r2SCAN predicts that Li2YSbTeSe3 [Pm] has a crystallographic density D_x of 4.916 g/cm3, a mean NN distance of 2.772 Å, a length of lattice vector a of 7.053 Å, a b of 4.126 Å, a unit-cell edge length c of 7.238 Å and a lattice angle β of the conventional cell of 109.2 degrees.

HSE06 predicts that AsBiSb₂Y₄ [Cmmm] (under biaxial strain of -2.4% in the (001) plane) has a calculated bandgap of 0.0 eV.

In experiments on HCl (Cmc21) at ambient pressure, the highest zone-centre phonon is 2748 cm⁻¹ (77 K, vibrational spectroscopy). r²SCAN+D3(BJ) predicts that orthorhombic hydrogen chloride (at 1 GPa) (remark: without LO-TO splitting) has a highest Γ-point phonon frequency of 2611 1/cm.

PBEsol gives MgS₃SeZn₃ [Amm2] ((001) in-plane biaxial strain of -3%, no out-of-plane cell relaxation) (remark: without LO-TO splitting) a highest Γ-point phonon frequency of 388 1/cm.

Measurements on ZrC (Fm-3m) find a formation enthalpy of -188 kJ/mol (298 K). LDA predicts that cubic zirconium carbide has a ΔH_f of -0.9 eV/atom.

r²SCAN+D3(BJ) predicts that AgF₂H [P6₃/mmc] (shear strain of +1.5% between the [11̄00] and [0001] directions) has a softest optical mode frequency at q = 0 (negative if unstable) of 11.87 1/cm, an average high-frequency dielectric constant of 2.319 and a direction-averaged n(0) of 1.523.

r2SCAN gives CaClO₆Tl [P312] a conduction-band effective mass of 0.45 mₑ.

HSE06 predicts that Ca4AsBiO [I4mm] (on the lattice of Ca4AsSbO) has a calculated lowest direct band-gap energy E_dir of 1.939 eV.

rVV10 gives VPtS2Se2 [P3m1] a softest optical mode frequency at q = 0 (negative if unstable) of 33.35 1/cm.

PBEsol+D3(BJ) gives AuClCs₂ [Cmcm] a calculated bandgap of 0.6 eV.

r2SCAN gives CHf₂N₂Ti₆Zr [Cm] a N(E) within ~0.4 eV of E_F of 0.611 states/eV per atom, a largest normal-mode wavenumber at the simulation cell's Brillouin-zone center of 660.4 1/cm and an E_mix (ref. Zr₃Ti₆CN₂ and Hf₃Ti₆CN₂, both C2/m) of 1.513 meV atom⁻¹.

DD-RSH-CAM gives AlAsO4 [P3121] (+1.5% biaxial strain in the (0001) plane, other dimensions held) a calculated bandgap of 9.4 eV.

PBEsol predicts that KNaCdSn [F-43m] (remark: without LO-TO splitting) has a highest Γ-point phonon frequency of 163 1/cm.

HSEsol predicts that CaCuNi [Imma] has a calculated bandgap of 0.0 eV.

LAK gives Br₃F₂HI₃Sc₃ [Cm] (remark: doubtful: it includes the strain energy of another functional's geometry) an E_mix (ref. ScHBrI and ScFBrI, both R3m) of -3.736 meV atom⁻¹.

vdW-DF-cx gives Hf₂Se₈SnZr [P3m1] a conduction-band effective mass of 0.45 mₑ.